tetragonal SnZn2SiAs4 (I-4) by SCAN0 → computed min. direct gap 2.257 eV
tetragonal ZrSc2SrO6 (P4/mmm) by MACE-MPA-0 (machine-learned potential) → volume per atom 13.0 Å^3/atom
A15 SnZr3 by HSE06 → volume per atom 22.2 Å^3/atom [measured: volume 22.31 Å³/atom (diffraction)]
orthorhombic Cu2MgSiS4 (Pmn2_1), (001) biaxial strain, ε_∥ = +1%, ε_⊥ = 0 by SevenNet-l3i5 (machine-learned potential) → strain energy E_s 1.899 meV atom⁻¹, direction-averaged in-plane stress σ_ip (positive for tension) 1.569 GPa
orthorhombic PtNp (Cmcm), biaxially strained by +3% in the (001) plane by GGA-PBEsol → lowest q = 0 optical phonon frequency ν_opt (minus sign if imaginary) 47.85 1/cm
simple hexagonal Si, initially P6/mmm by HSE12 → density of electronic states g(E) within roughly 0.4 eV on either side of the Fermi level 0.278 states/eV per atom
orthorhombic Mo2V4MnTi (Pmmn), biaxially strained by -1.6% in the (001) plane by SevenNet-l3i5 (machine-learned potential) → volume per atom 13.8 Å^3/atom
C54 Al2Ru by GGA-PBEsol (remark: doubtful: the gap is so narrow that the bands may be crossed or inverted) → computed energy gap 0.08 eV [measured: band gap 0.3 eV (polycrystal, 95% dense, Arrhenius fit of resistivity above 500 K)]
PrTiGe (P4/nmm), +2.4% biaxial strain in the (100) plane, other dimensions held by GGA-PBEsol → mean nearest-neighbour (NN) spacing 2.826 Å, smallest first-neighbour distance of titanium 2.706 Å, maximum distance from Ti to its first-shell neighbors 2.896 Å
trigonal TiSn2S2Se4 (P3m1) by HSE06+D3 → computed min. direct gap 0.876 eV
trigonal AuNiBa6 (P-31c), +2.25% [1-100]/[0001] shear strain by HSE06 → computed energy gap 0.00 eV
orthorhombic Pd4TiHf (Pmma) by PET-OMat-S (machine-learned potential) (remark: doubtful: it relaxed to a cell whose proportions differ from the given one's by over 8%) → heat of formation -0.73 eV/atom
Ti2Pt3S3Se7 (P3m1), at 2 GPa by r²SCAN+D3(BJ) → density of electronic states g(E) within roughly 0.4 eV on either side of the Fermi level 0.249 states/eV per atom
triclinic Sn2Ag5 (P-1), biaxially strained by +0.8% in the (010) plane by r²SCAN → volume per atom 19.5 Å^3/atom
HgPbF6 (R-3) by HSE06 (remark: doubtful: it relaxed to a cell whose proportions differ from the given one's by over 8%) → heat of formation -1.79 eV/atom
C18H10Cl2 (P-1) by r²SCAN+D3(BJ) → lowest q = 0 optical phonon frequency ν_opt (minus sign if imaginary) 25.05 1/cm
trigonal Al2YInN4 (P3m1), biaxially strained by -3% in the (0001) plane by evGW@r²SCAN → computed energy gap 2.60 eV
Hf3Fe2Cu (P4/mmm) by MS-PBEl → density of electronic states g(E) within roughly 0.2 eV on either side of the Fermi level 0.465 states/eV per atom
Zr2NbWN4 (C2/m) by SevenNet-l3i5 (machine-learned potential) → bulk modulus B 266 GPa
orthorhombic AlNi2Pt3 (Cmmm) by HSE06 → net magnetization 0.46 Bohr magnetons per atom
zincblende AlAs (F-43m), biaxially strained by -3% in the (001) plane by GW (G0W0@PBE) → computed min. direct gap 2.833 eV [measured: unstrained AlAs (zincblende, F-43m): smallest direct gap 3.03 eV (300 K, excitonic gap, photoluminescence)]
monoclinic GaAg2ScS4 (C2), C2 configuration by PET-MAD-S 1.6 (machine-learned potential) → volume per atom 22.8 Å^3/atom
tetragonal Sc4CGa2 (I4/mmm) by AM05 → computed energy gap 0.00 eV
orthorhombic SnCd2O4 (Fddd) by SG4 → lowest q = 0 optical phonon frequency ν_opt (minus sign if imaginary) 51.14 1/cm
tetragonal AlGa4Fe (I4/mcm) by r²SCAN → density of electronic states g(E) within roughly 0.4 eV on either side of the Fermi level 0.398 states/eV per atom, spin polarisation in the vicinity of the Fermi level -32.35 %, max. atomic spin moment m_s 1.593 μB
monoclinic Y2MgCaO8 (Cm) by GGA-PBEsol → heat of formation -2.38 eV/atom
orthorhombic MoTaTe4 (Amm2) by HSE06 (remark: doubtful: it includes the strain energy of another functional's geometry) → heat of formation -0.37 eV/atom
hexagonal MoGe2 (P6_222) by HSE06 → shear modulus (VRH average) 128.1 GPa, VRH Young's modulus 313.6 GPa, single-crystal elastic constant C11 346.6 GPa, single-crystal elastic constant C12 72.05 GPa, single-crystal elastic constant C13 120.6 GPa, single-crystal elastic constant C33 396.6 GPa
tetragonal Al4PdSc5 (P4/mmm), cell parameters taken from Sc5PdGa4 by HSE12+SOC (remark: doubtful) → density of electronic states g(E) within roughly 0.2 eV on either side of the Fermi level 0.249 states/eV per atom
rhombohedral YbTlO2 (R-3m) by r²SCAN (remark: doubtful) → directionally averaged hole effective mass (harmonic mean) 0.600 m₀
hexagonal AlAuTi (P6_3/mmc), (10-10) biaxial strain, ε_∥ = +1.5%, ε_⊥ = 0 by LDA → computed energy gap 0.00 eV
tetragonal Mg4Na2KCsP4 (I4mm) by PET-OMAD-S (machine-learned potential) → lowest q = 0 optical phonon frequency ν_opt (minus sign if imaginary) 56.76 1/cm